Calculated properties

In4BP5 (space group R3m, rhombohedral) | vdW-DF2 | mean atomic volume 25 Å³ per atom
Y4N2STe2 (space group C2/m, monoclinic), uniaxial strain ∥ [001]: -1.6% | PBEsol | mean atomic volume 23 Å³ per atom
hcp lutecium | PBEsol | mean atomic volume 28 Å³ per atom; vs measured: volume 29.50 Å³/atom (diffraction)
AgCuCl6 (space group R-3, rhombohedral) | LDA (remark: doubtful: it relaxed to a cell whose proportions differ from the given one's by over 8%) | mean atomic volume 20 Å³ per atom
CoPtPd2Si5 (space group P3m1, trigonal) | PBEsol | mean atomic volume 15 Å³ per atom
KTlCl2 (space group R-3m) | MS2 | mean atomic volume 32 Å³ per atom
Pt2Ni3In4 (space group P3m1) | r²SCAN+rVV10 | mean atomic volume 17 Å³ per atom
CuAg3Si2Se6 (space group P1, triclinic), 6 GPa | PBEsol | mean atomic volume 20 Å³ per atom
La4PtNi2Pd (space group Pmm2, orthorhombic) | HSE06 | mean atomic volume 24 Å³ per atom
PtFe4Ni3 (space group C2, monoclinic), uniaxial strain ∥ [100]: +4.5% | PBEsol | mean atomic volume 12 Å³ per atom
SrPd4O8 (space group R-3m) | PET-MAD-S 1.6 (machine-learned potential) | mean atomic volume 15 Å³ per atom
Sr3Mn2FeO9 (space group P3m1, trigonal) | r2SCAN | mean atomic volume 11 Å³ per atom
Y6Ir4AgAu (space group I4/mmm) | PBEsol | mean atomic volume 21 Å³ per atom
PdAgCuO4 (space group Imma, orthorhombic) | PBEsol | mean atomic volume 12 Å³ per atom
SrPt3B (space group P4mm) | AM05 | mean atomic volume 16 Å³ per atom
Pb4SSeTe2 (space group Pmm2) | GFN1-xTB (tight binding) | mean atomic volume 27 Å³ per atom